DFT results

- GeSi5C2 (Pmm2), -0.5% biaxial strain in the (001) plane: PBE+D3 density of states within about 0.2 eV of the Fermi energy 0.103 states/eV per atom
- Sr2RuO2S2 (Imm2): DFT (PBE) longest O–X distance (X = first-shell neighbor) 2.008 Å
- Al5PAs4 (R3m), -1% biaxial strain in the (0001) plane: DFT (PBEsol) (0001) out-of-plane strain 0.553 %
- CaSnTi2O6 (Pmm2): DFT (PBE) (remark: doubtful) m_e* 1.08 m_0
- Ni-Cu-Sn compound Ni2CuSn (F-43m), at 3 GPa: r²SCAN+rVV10 V/N 12.7 A^3/atom; vs expt.: Ni2CuSn (Fm-3m) at ambient pressure: volume = 13.05 Å³/atom (diffraction)
- Y-Al compound Y3Al2 (P42/mnm), -1.2% uniaxial strain along [001]: SevenNet-l3i5 (machine-learned potential) E_strain 0.342 meV atom⁻¹, stress along the uniaxial loading direction (positive for tension) -0.342 GPa
- InSbNi2O6 (R3), +2% biaxial strain in the (0001) plane, other dimensions held: MACE-MPA-0 (machine-learned potential) E_strain 11.94 meV atom⁻¹, avg. in-plane stress (+ = tension) 7.936 GPa
- Hf2Ti3NbN6 (C2/m), +2% biaxial strain in the (001) plane: DFT (PBEsol) V/N 10.6 A^3/atom
- magnesium cadmium chloride (MgCdCl4) (P2/m): GW (G0W0@PBE) calculated energy gap 6.13 eV
- lutetium niobium oxide (LuNbO4) (P-4m2): DFT (PBEsol) minimum optical phonon frequency ω_min at the Γ point (imaginary modes negative) -173.7 cm⁻¹
- Pb4SeS3 (Pm-3m), +1.2% biaxial strain in the (001) plane: PET-OMat-S (machine-learned potential) V/N 28.5 A^3/atom
- Pd (Fm-3m): DFT (r2SCAN) V/N 15.0 A^3/atom; vs expt.: volume = 14.71 Å³/atom (diffraction)
- TiCoPtAl (P4mm): MACE-MPA-0 (machine-learned potential) E_f -0.73 eV per atom
- In3PNSb (Imm2): PBE+D4 density of states within about 0.2 eV of the Fermi energy 0.239 states/eV per atom
- Tl2Y2S3O (Pm): DFT (PBEsol) hole eff. mass (directional harmonic avg.) 0.405 m_0
- mercury zinc sulfide (HgZnS2) (P3m1), +1% biaxial strain in the (11-20) plane: PET-OMat-S (machine-learned potential) V/N 23.7 A^3/atom
- Sb2SeTe2, sheet: DFT (PBE) E_vac − E_VBM 5.03 eV
- wolframite-type MgWO4 (P2/c), -1% biaxial strain in the (010) plane: HSE06@PBE calculated energy gap 5.16 eV; vs expt.: unstrained MgWO4 (P2/c): band gap = 4.95 eV (77 K, excitation threshold of thermally stimulated luminescence)
- WMo3S4Se4 (P3m1), +2.4% biaxial strain in the (0001) plane: PET-OMat-S+D3(BJ) (machine-learned potential) V/N 19.3 A^3/atom
- Sr4ZrCr3O12 (Cmmm): PBE+U largest local magnetic moment (spin contribution) 2.100 Bohr magnetons
- barium tin oxide (BaSnO2) (Pma2): DFT (r2SCAN) (remark: doubtful: it includes the strain energy of another functional's geometry) E_f -2.12 eV per atom
- In2AlP2Sb (Imm2): AM05 V/N 26.9 A^3/atom
- lanthanum manganese iron oxide (La2MnFeO6) (R-3): DFT-LDA (remark: not the ground state) calculated energy gap 0.00 eV
- gallium aluminum nitride (GaAlN2) (P4/mmm), -0.8% biaxial strain in the (001) plane: WC (remark: doubtful) avg. in-plane stress (+ = tension) -3.434 GPa